{"formula": "GdY3Sc4O12", "sg": "Pm", "xc": "PBEsol", "lattice constant a [Å]": 5.404, "lattice constant b [Å]": 7.876, "lattice constant c [Å]": 5.692, "density [g/cm³]": 5.454, "mean distance to the nearest neighbour [Å]": 2.108, "β of the conventional cell [°]": 90.01}
{"formula": "CrB-type TaB", "xc": "r2SCAN", "lattice constant a [Å]": 3.280, "lattice constant b [Å]": 8.695, "lattice constant c [Å]": 3.157, "density [g/cm³]": 14.14, "mean distance to the nearest neighbour [Å]": 2.143, "observed": "a = 3.275, b = 8.66, c = 3.153 Å (on the paper's own axes), density = 14.19 g/cm³ (orthorhombic, theoretical density)"}
{"formula": "Ta5Cr2", "sg": "R-3m", "case": "(0001) plane strained biaxially by -0.75%", "xc": "r2SCAN", "lattice constant a [Å]": 4.494, "lattice constant c [Å]": 19.26, "density [g/cm³]": 14.92, "mean distance to the nearest neighbour [Å]": 2.642, "shortest distance from Ta to its first shell of neighbours [Å]": 2.610, "longest distance from Ta to its first shell of neighbours [Å]": 3.207}
{"formula": "YRuIr", "sg": "Imma", "case": "(001) plane strained biaxially by -1.2%", "xc": "r2SCAN", "lattice constant a [Å]": 5.100, "lattice constant b [Å]": 5.345, "lattice constant c [Å]": 7.768, "density [g/cm³]": 11.99, "mean distance to the nearest neighbour [Å]": 2.752, "shortest distance from Ru to its first shell of neighbours [Å]": 2.550}
{"formula": "BaNa6Sb", "sg": "R-3m", "xc": "r2SCAN", "lattice constant a [Å]": 5.379, "lattice constant c [Å]": 35.79, "density [g/cm³]": 2.206, "mean distance to the nearest neighbour [Å]": 3.341}
{"formula": "MoRu3Ni2", "sg": "Amm2", "case": "uniaxially strained by -2% along [100]", "xc": "r2SCAN", "lattice constant a [Å]": 4.158, "lattice constant b [Å]": 2.697, "lattice constant c [Å]": 13.74, "density [g/cm³]": 11.14, "mean distance to the nearest neighbour [Å]": 2.577, "shortest distance from Mo to its first shell of neighbours [Å]": 2.562}
{"formula": "Be2Zn3SSe4", "sg": "I-4m2", "xc": "PBEsol", "lattice constant a [Å]": 3.790, "lattice constant c [Å]": 27.17, "density [g/cm³]": 4.784, "mean distance to the nearest neighbour [Å]": 2.313}
{"formula": "Mn2O3", "sg": "R-3c", "xc": "PBEsol", "lattice constant a [Å]": 4.783, "lattice constant c [Å]": 13.60, "density [g/cm³]": 5.840, "mean distance to the nearest neighbour [Å]": 1.903, "observed": "a = 5.04, c = 14.12 Å (corundum); Mn2O3 (phase not stated): density = 4.89 g/cm³ (298 K)"}
{"formula": "TaSn4S7Se3", "sg": "P3m1", "xc": "r²SCAN+D3(BJ)", "lattice constant a [Å]": 3.648, "lattice constant c [Å]": 30.11, "density [g/cm³]": 5.345, "mean distance to the nearest neighbour [Å]": 2.577}
{"formula": "HgZn2Te3", "sg": "Imm2", "xc": "PBEsol", "lattice constant a [Å]": 4.387, "lattice constant b [Å]": 13.16, "lattice constant c [Å]": 6.226, "density [g/cm³]": 6.597, "mean distance to the nearest neighbour [Å]": 2.657}
{"formula": "Ca4RuO6", "sg": "R-3c", "xc": "r2SCAN", "lattice constant a [Å]": 9.376, "lattice constant c [Å]": 11.09, "density [g/cm³]": 4.216, "mean distance to the nearest neighbour [Å]": 2.148, "shortest distance from O to its first shell of neighbours [Å]": 2.016, "longest distance from O to its first shell of neighbours [Å]": 2.016}
{"formula": "MnFe3B4", "sg": "Pmm2", "xc": "PBEsol", "lattice constant a [Å]": 2.867, "lattice constant b [Å]": 2.940, "lattice constant c [Å]": 7.438, "density [g/cm³]": 7.039, "mean distance to the nearest neighbour [Å]": 1.963}
{"formula": "Li2O", "sg": "Pnma", "case": "uniaxially strained by -0.75% along [001]", "xc": "HSE06", "lattice constant a [Å]": 5.053, "lattice constant b [Å]": 3.089, "lattice constant c [Å]": 5.771, "density [g/cm³]": 2.203, "mean distance to the nearest neighbour [Å]": 1.933, "shortest distance from O to its first shell of neighbours [Å]": 1.933, "observed": "unstrained Li2O (Fm-3m): density = 2013 kg/m³, or 2.013 g/cm³ (298 K)"}
{"formula": "HfSnPt2S8", "sg": "C2/m", "xc": "r2SCAN", "lattice constant a [Å]": 12.34, "lattice constant b [Å]": 7.029, "lattice constant c [Å]": 7.248, "density [g/cm³]": 6.010, "mean distance to the nearest neighbour [Å]": 2.431}
{"formula": "RhCoNi2Al4", "sg": "Amm2", "xc": "PBEsol", "lattice constant a [Å]": 2.865, "lattice constant b [Å]": 5.693, "lattice constant c [Å]": 11.79, "density [g/cm³]": 6.686, "mean distance to the nearest neighbour [Å]": 2.481}
{"formula": "AlB2-type TiB2", "case": "uniaxially strained by +3.6% along [11-20]", "xc": "r2SCAN", "lattice constant a [Å]": 3.048, "lattice constant c [Å]": 3.201, "density [g/cm³]": 4.401, "mean distance to the nearest neighbour [Å]": 1.953, "shortest distance from Ti to its first shell of neighbours [Å]": 2.364, "longest distance from Ti to its first shell of neighbours [Å]": 2.404, "observed": "unstrained TiB2 (hexagonal, P6/mmm): a = 3.03, c = 3.22 Å, density = 4.52 g/cm³ (theoretical density)"}
{"formula": "ordered Sb3Te0.5Se1.5", "sg": "Pm", "case": "(100) plane strained biaxially by +3.6%", "xc": "r2SCAN", "lattice constant a [Å]": 7.122, "lattice constant b [Å]": 4.328, "lattice constant c [Å]": 10.70, "density [g/cm³]": 5.837, "mean distance to the nearest neighbour [Å]": 2.886, "shortest distance from Se to its first shell of neighbours [Å]": 2.783}
{"formula": "Ge2MnTe4", "sg": "R-3m", "xc": "r²SCAN+rVV10", "lattice constant a [Å]": 3.997, "lattice constant c [Å]": 41.35, "density [g/cm³]": 6.189, "mean distance to the nearest neighbour [Å]": 2.761}
{"formula": "V3Pd2Pt", "sg": "P4/mmm", "case": "+1.6% uniaxial strain along [110]", "xc": "r2SCAN", "lattice constant a [Å]": 2.682, "lattice constant c [Å]": 11.66, "density [g/cm³]": 11.10, "mean distance to the nearest neighbour [Å]": 2.682, "shortest distance from V to its first shell of neighbours [Å]": 2.682, "longest distance from V to its first shell of neighbours [Å]": 2.736}
{"formula": "VMn2Ge", "sg": "P4/mmm", "xc": "PBEsol", "lattice constant a [Å]": 3.965, "lattice constant c [Å]": 2.945, "density [g/cm³]": 8.373, "mean distance to the nearest neighbour [Å]": 2.470, "shortest distance from Ge to its first shell of neighbours [Å]": 2.470, "longest distance from Ge to its first shell of neighbours [Å]": 2.470}
{"formula": "Sr2CdGeN", "sg": "P2_1/m", "xc": "r2SCAN", "lattice constant a [Å]": 7.591, "lattice constant b [Å]": 3.838, "lattice constant c [Å]": 9.027, "density [g/cm³]": 4.975, "mean distance to the nearest neighbour [Å]": 2.433, "β of the conventional cell [°]": 108.2}
{"formula": "B3AlP3As", "sg": "Pmm2", "xc": "r2SCAN", "lattice constant a [Å]": 3.365, "lattice constant b [Å]": 3.381, "lattice constant c [Å]": 9.916, "density [g/cm³]": 3.346, "mean distance to the nearest neighbour [Å]": 2.053}
{"formula": "C26H12F2N2O4", "sg": "P2_1/c", "case": "pressurized to 1 GPa", "xc": "HSE06+D3", "lattice constant a [Å]": 15.40, "lattice constant b [Å]": 8.526, "lattice constant c [Å]": 6.782, "density [g/cm³]": 1.707, "mean distance to the nearest neighbour [Å]": 1.194, "shortest distance from H to its first shell of neighbours [Å]": 1.080, "observed": "C26H12F2N2O4 (P21/c): a = 16.538, b = 8.393, c = 7.205 Å (single crystal, 295 K, single-crystal X-ray diffraction, on the paper's own axes)"}
{"formula": "Fe5Si", "sg": "P-3m1", "case": "(0001) plane strained biaxially by +0.5%", "xc": "PBEsol", "lattice constant a [Å]": 3.945, "lattice constant c [Å]": 4.796, "density [g/cm³]": 7.894, "mean distance to the nearest neighbour [Å]": 2.397, "shortest distance from Fe to its first shell of neighbours [Å]": 2.397, "longest distance from Fe to its first shell of neighbours [Å]": 2.416}